How well do first-principles methods describe B-type Tb2O3?

Bulk modulus: expt.: 133 GPa (powder, synchrotron XRD) | calculated: r2SCAN 157 GPa
Density: expt.: 8.561 g/cm³ (monoclinic) | calculated: r2SCAN 8.7 g/cm³
Volume: expt.: 14.19 Å³/atom (diffraction) | calculated: r2SCAN 13.96 Å³/atom